Sn2CuPd [No. 164] by MACE-MPA-0 (machine-learned potential) -> wavenumber of the lowest-lying optical phonon at the Brillouin zone centre (negative if imaginary) 103.7 1/cm
SnSrSeTe [No. 25], substitutional Ag impurity at the Sr site (Ag_Sr), 1 in 8 by DFT-HSE06 -> calculated max. energy gap near EF 0.583 eV, calculated occupied-unoccupied gap 0.000 eV
chalcopyrite silver gallium selenide, substitutional Nb impurity at the Ga site (Nb_Ga), 1 in 8 by DD-RSH-CAM -> calculated occupied-unoccupied gap 0.978 eV, total magnetization of the cell 2 μB, max. atomic spin moment ms 1.365 μB
ordered Ta0.75Nb0.25Ni3 [No. 71] by MACE-MPA-0 (machine-learned potential) -> compression modulus 223 GPa
AuNaGe [No. 44] by DFT-r2SCAN -> lattice parameter along the a axis 4.427 Å, lattice parameter b 7.234 Å, unit-cell edge length c 7.548 Å [measured: a = 4.422, b = 7.238, c = 7.531 Å (diffraction, on the paper's own axes)]
In3Ag2Au5(0 0 1) slab [No. 15], 10.3 Å film by DFT-PBEsol -> electronic DOS in a window of about ±0.2 eV centered on the Fermi energy 0.314 states/eV per atom
Zr4N5, (100) surface slab, about 11 Å thick, with P for the outermost N by DFT-HSE06 -> calculated band-gap energy 0.00 eV
ZnCd3S3Te [No. 156], substitutional Ga impurity at the Zn site (Ga_Zn), 1 in 4 by DFT-r2SCAN -> lattice parameter along the a axis 4.214 Å, unit-cell edge length c 13.73 Å, mean dopant–neighbour distance over the 4 closest atoms 2.557 Å, relative variation of the volume per atom 1.081 %
zirconium disulfide, two-dimensional (2D) nanosheet by DFT-HSE06 -> ionization potential 7.11 eV
full-Heusler Ru2TiSi(1 1 0) slab, 18.9 Å film by r2SCAN+SOC -> surface energy γ 2.69 J/m²
Y8Al [I4/mmm], (100) surface, 10.4 Å film by AM05 -> calculated band-gap energy 0.00 eV
FeCaBaN2 [No. 12] by DFT-PBEsol (remark: not the ground state) -> net magnetization 0.37 μB/atom